Calculated properties

Crystal & Space group & Case & Method & Remark & Result & measured \\
\hline
Au1 Hf3 N1 & Pm$\bar{3}$m & neutral Au vacancy, 40-atom cell & MVS & - & D(E) averaged from about 0.4 eV below to about 0.4 eV above E$_F$ 0.470 states/eV per atom & - \\
CaLaPt4Sn2 & P-6m2 & neutral La vacancy, 32-atom cell & DFT-PBEsol & - & D(E) averaged from about 0.4 eV below to about 0.4 eV above E$_F$ 0.478 states/eV per atom & - \\
barium copper germanide BaCuGe$_3$ & I4mm & - & DFT-HSE06 & doubtful: it includes the strain energy of another functional's geometry & formation energy per atom -0.35 eV per atom & - \\
Ca-Pt-Ga-Sn compound Ca$_2$Pt$_2$GaSn$_3$ & Cm & (010) surface, 4.4 Å film & DFT-PBEsol & doubtful & D(E) averaged from about 0.2 eV below to about 0.2 eV above E$_F$ 0.342 states/eV per atom & - \\
YFeB & P4/nmm & (100) surface, 3.5 Å film & DFT-PBEsol & - & total magnetic moment per atom 0.08 μB/atom & - \\
W-Al compound WAl$_5$ & P6$_3$22 & Pd$_\text{Al}$ (site 3 of 3), 1 in 30 & TM & doubtful: it includes the strain energy of another functional's geometry & energy of substitution -0.58 eV & - \\
CN$_2$Zr$_6$ & P-31m & neutral V$_\text{Zr}$, 27-atom cell, from the pure elements & DFT-r2SCAN & - & formation energy E$_f$ 3.89 eV & - \\
Ta-Co-Al compound TaCoAl$_5$ & P4/mmm & Cu$_\text{Co}$, 1 in 4 & DFT-PBEsol & - & energy of substitution 1.38 eV & - \\
NaBGeO4 & I-4 & (100) surface, 4.8 Å film & DFT-PBEsol & - & CBM depth below vacuum 1.59 eV & - \\
bismuth scandium oxide (BiScO$_3$) & R3c & - & DFT-PBEsol & - & ρ$_{calc}$ 7.420 g/cm3; average distance from each atom to its closest neighbor 2.106 Å; cell length a 5.718 Å; lattice constant c 14.32 Å; Sc–neighbour distance averaged over the 6 closest atoms 2.117 Å & - \\
Mg-Au-Al compound MgAu$_{14}$Al & P4/mmm & neutral V$_\text{Au}$ (site 5 of 5), 32-atom cell & rMS-RPBEl & - & D(E) averaged from about 0.4 eV below to about 0.4 eV above E$_F$ 0.320 states/eV per atom & - \\
iron nickel boride Fe$_2$NiB & Pnma & (010) surface, 9.8 Å film & DFT-r2SCAN & - & D(E) averaged from about 0.2 eV below to about 0.2 eV above E$_F$ 0.588 states/eV per atom; spin polarization near the Fermi level -46.26 %; largest single-site spin moment (m$_{max}$) 2.836 μ_B & - \\
barium copper phosphide BaCu$_8$P$_4$ & P-1 & (100) surface, 5.0 Å film & DFT-r2SCAN & - & D(E) averaged from about 0.2 eV below to about 0.2 eV above E$_F$ 0.526 states/eV per atom & - \\
W-Co-Al compound WCo$_3$Al$_2$ & P4/mmm & (101) surface, 5.3 Å film & DFT-r2SCAN & doubtful: the cells may be in different spin or electronic states, so their differences needn't come from the stated change & surface energy 3.08 J m-2 & - \\
ordered TaW$_{0.2}$Mo$_{0.8}$ & P4/mmm & (110) surface, 9.0 Å film & DFT-PBEsol & doubtful & D(E) averaged from about 0.2 eV below to about 0.2 eV above E$_F$ 0.765 states/eV per atom & - \\
sellaite (magnesium difluoride) & - & (001) surface, 13.8 Å film & HSE12 & - & ionization potential 9.85 eV & - \\
Cd$_3$Se$_2$Te$_2$Zn & R3m & neutral V$_\text{Cd}$ (next to 3 Se and 1 Te), 32-atom cell & DFT-HSE06 & - & calculated maximum gap around the Fermi energy 1.509 eV & - \\
disodium hexachloropalladate (Na$_2$PdCl$_6$) & R-3 & - & rVV10 & - & atomic volume 23.1 Å³/atom & - \\
Ca$_3$SSi & Imma & - & DFT-HSE06 & - & hole effective mass (harmonic mean over directions) 0.668 m_0 & - \\
hafnium zirconium nitride Hf$_5$Zr$_2$N$_7$ & I4/mmm & Pb$_\text{Hf}$ (site 1 of 3), 20% Pb & v2-sregTM & - & D(E) averaged from about 0.4 eV below to about 0.4 eV above E$_F$ 0.246 states/eV per atom & - \\
chromium titanium hafnium nitride Cr$_2$TiHf$_2$N$_5$ & R-3m & neutral V$_\text{Ti}$, 40-atom cell, from the pure elements & MACE-MPA-0 (machine-learned potential) & - & formation energy E$_f$ 2.61 eV & - \\
InGaZnO4 & R3m & Nb substituting for In, 1 in 4 & DFT-PBEsol & doubtful: the moment doesn't fit the electron count, so bands are partly filled on this k-mesh & net μ$_{spin}$ per cell 1.215 μ_B; largest single-site spin moment (m$_{max}$) 0.603 μ_B & - \\
Pd2CdIn5 & Amm2 & - & PET-OMat-S (machine-learned potential) & - & bulk modulus B 57 GPa & - \\
tetragonal AgCl$_2$Cs & - & neutral V$_\text{Ag}$, 32-atom cell & DFT-PBEsol & doubtful & net μ$_{spin}$ per cell 0.413 μ_B; largest single-site spin moment (m$_{max}$) 0.049 μ_B & - \\
Ba-Ag-Al compound BaAg$_2$Al & - & film, in (11-20) orientation,, about 11 Å thick (on the ordered crystal's own axes), with Li for the outermost Ag & DFT-PBEsol & - & D(E) averaged from about 0.2 eV below to about 0.2 eV above E$_F$ 0.817 states/eV per atom & - \\
Zr-V-Pt compound ZrVPt$_6$ & P4/mmm & neutral Pt$_\text{Zr}$, 32-atom cell, from the pure elements & DFT-PBEsol & - & formation energy E$_f$ 3.66 eV & - \\
MAX-phase niobium gallium carbide & - & Mo$_\text{Nb}$, 1 in 16 & DFT-PBEsol & - & D(E) averaged from about 0.4 eV below to about 0.4 eV above E$_F$ 0.404 states/eV per atom & - \\
yttrium vanadium germanide YVGe & P4/nmm & (100) surface, 9.6 Å film & DFT-r2SCAN & doubtful & average distance from each atom to its closest neighbor 2.690 Å; slab thickness d between the centres of the outermost atoms 7.962 Å; minimum atomic pair distance r$_{min}$ 2.534 Å & - \\
Cd$_2$MgS$_2$Te & P3m1 & (11-20) surface, 10.6 Å film & HISS+SOC & doubtful: it includes the strain energy of another functional's geometry & surface energy 0.32 J m-2 & - \\
Fe-Pt-Ni compound FePtNi$_2$ & I4/mmm & - & DFT-r2SCAN & - & calculated band-gap energy 0.00 eV & - \\
NaRuO2 & Pnnm & - & DFT-r2SCAN & - & atomic volume 9.9 Å³/atom & NaRuO2 (R-3m): volume 10.84 Å³/atom (diffraction) \\
Mo-Rh-Ni compound Mo$_2$RhNi & Pmmm & (110) surface, 6.6 Å film & HISS & - & D(E) averaged from about 0.2 eV below to about 0.2 eV above E$_F$ 0.629 states/eV per atom & - \\